First-principles data

Crystal, Symmetry, System, Theory, Remark, Highest Γ-point phonon frequency [cm-1], experiment
anti-CdI2-type Ti2O, P-3m1, -, PET-OMat-S (machine-learned potential), without LO-TO splitting, 497, -
BiGaSO6, P312, -, r²SCAN+D3(BJ), without LO-TO splitting, 760, -
Cs4Cu3Ag, Pmm2, "biaxial ε_∥ = +2%, (001) plane", BEEF-vdW, without LO-TO splitting, 133, -
Sc3In3GaN7, R3m, "biaxial ε_∥ = -0.5%, (0001) plane", r2SCAN meta-GGA, without LO-TO splitting, 664, -
SiTe2, Ibam, at 6 gigapascals, DFT-LDA, without LO-TO splitting, 390, -
LaClBrI, R3m, -, BEEF-vdW, without LO-TO splitting, 252, -
PbZn5S4Te2, Cm, -, r2SCAN meta-GGA, without LO-TO splitting, 325, -
Ag2CdSiSSe3, Cm, "biaxial ε_∥ = -1%, (001) plane", HSE12, without LO-TO splitting, 491, -
LiLu2RuO6, P2_1/c, [010] axis strained uniaxially by -1.6%, HSE06 hybrid DFT, without LO-TO splitting, 720, -
Pt5Sn, C2/m, -, PET-OMat-S (machine-learned potential), doubtful: it relaxed to a cell whose proportions differ from the given one's by over 8%; without LO-TO splitting, 181, -
B2Al2NP3, C2, -, PET-OMAD-S (machine-learned potential), without LO-TO splitting, 812, -
Ca4TeSI2, P2/m, -, r2SCAN meta-GGA, without LO-TO splitting, 263, -
SnGeSi6, Pmm2, at 3 GPa, HSE06 hybrid DFT, without LO-TO splitting, 512, -
TiO2, Pna2_1, constrained to the GeO2 lattice, GGA-PBEsol, without LO-TO splitting, 910, "unstrained TiO2 (rutile, P42/mnm): highest zone-centre phonon = 826 cm⁻¹ (Raman)"
Y2Ni2Ga, Immm, -, HSE06 hybrid DFT, without LO-TO splitting, 200, -
Lu2OSeF2, R-3m, constrained to the La2OSeF2 lattice, GGA-PBEsol, without LO-TO splitting, 510, -
zinc-blende CdSe, -, [110] axis strained uniaxially by +3%, GGA-PBEsol, without LO-TO splitting, 166, "unstrained CdSe (zincblende, F-43m): zone-centre TO phonon = 169 cm⁻¹ (300 K)"
Be4Se3O, P-43m, -2% uniaxial strain along [110], DFT-LDA, without LO-TO splitting, 668, -
ZrS2, R-3m, at 1 gigapascals, HSE06+D3(BJ), without LO-TO splitting, 345, ZrS2 (P-3m1) at ambient pressure: highest zone-centre phonon = 335 cm⁻¹ (Raman at room temperature)
MgSiO3, R3c, -, PET-OMAD-S (machine-learned potential), without LO-TO splitting, 830, "MgSiO3 (R-3): highest zone-centre phonon = 802 cm⁻¹ (powder, 293 K, Raman spectroscopy)"
beta-ZrSi, -, "(010) biaxial strain, ε_∥ = +3%, ε_⊥ = 0", HISS, without LO-TO splitting, 357, -
HfZr2PbO8, I-42m, -, GGA-PBEsol, without LO-TO splitting, 668, -
MoSi2C3, P3m1, -, HSE06 hybrid DFT, without LO-TO splitting, 816, -
Hf2V3NbN6, P-6m2, -, GGA-PBEsol, without LO-TO splitting, 686, -
InAl2N3, Imm2, -, r2SCAN meta-GGA, without LO-TO splitting, 736, -
Cd4Co, I4/m, -, PET-OMat-S (machine-learned potential), without LO-TO splitting, 188, -
AlNbO4, P2_1/c, -, GGA-PBEsol, without LO-TO splitting, 848, -
Sc2NiAs, Amm2, -, HSE06 hybrid DFT, without LO-TO splitting, 260, -
PdIn2SnBi, P3m1, constrained to the CuIn2SnBi lattice, PET-OMat-S (machine-learned potential), without LO-TO splitting, 152, -
Mg2Hg4Se5S, Cm, "biaxial ε_∥ = +1.5%, (100) plane", HSE06 hybrid DFT, without LO-TO splitting, 324, -
L12 Ag3In, -, sheared by +1.12% between the [001] and [110] axes, r2SCAN meta-GGA, without LO-TO splitting, 148, -
TlBiSTe, R3m, -, HSE06 hybrid DFT, without LO-TO splitting, 179, -